Within DFT-PBEsol, Co3 Fe2 [C2/m] is found to have an average DOS within approximately ±0.2 eV of the Fermi level of 1.023 states/eV per atom, a near-EF spin polarization of -41.67 % and a largest atomic spin magnetic moment of 2.445 Bohr magnetons. Within DFT-PBE, hexagonal lithium iodide (biaxially strained by -0.75% in the (0001) plane) is found to have a hole effective mass (harmonic mean over directions) of 0.908 mₑ. Within PET-OMAD-S (machine-learned potential), Hf3Nb5C2N6 [Amm2] (-1% biaxial strain in the (001) plane) is found to have an E_strained − E_unstrained of 3.590 meV/atom and an average in-plane stress (σxx + σyy)/2 (tensile > 0) of -5.362 GPa. Within DFT-r2SCAN, lutetium monosilicide (LuSi) [Cmcm] (remark: doubtful) is found to have a D_calc of 8.503 g/cm³, an average nearest-neighbor distance ⟨dNN⟩ of 2.665 Å, a unit-cell parameter a of 4.139 Å, a unit-cell edge length c of 3.745 Å and a Lu-site bond length averaged over the 7 nearest neighbours of 2.918 Å. Measurements on it find a density of 8.461 g/cm³ (X-ray) and a = 4.15, c = 3.75 Å (on the paper's own axes). Within DFT-PBEsol, Ga4 In3 P7 [R3m] is found to have an atomic volume of 22.3 A^3/atom. Within DFT-PBEsol, IrSn2 [Fm-3m] (at 1 GPa) is found to have an atomic volume of 21.1 A^3/atom. Experimentally, IrSn2 (Fm-3m) at ambient pressure has a volume of 21.22 Å³/atom (diffraction). Within EAM (force field), iron (Fe) [I4/mmm] (uniaxial strain ∥ [001]: +2.4%) (remark: doubtful) is found to have an E_strained − E_unstrained of 1.173 meV/atom and a longitudinal stress in uniaxial tension (+) or compression (−) of 1.389 GPa. Within DFT-PBEsol, zinc metasilicate (ZnSiO3) [Pnma] is found to have a D_calc of 5.647 g/cm³, an average nearest-neighbor distance ⟨dNN⟩ of 1.836 Å, a unit-cell parameter a of 4.919 Å, a b lattice parameter of 7.010 Å, a unit-cell edge length c of 4.825 Å and a shortest Zn–X distance (X any atom) of 1.995 Å. When ZnSiO3 (ilmenite, R-3) is measured, the density is 5.253 g/cm³ (X-ray density, powder X-ray diffraction).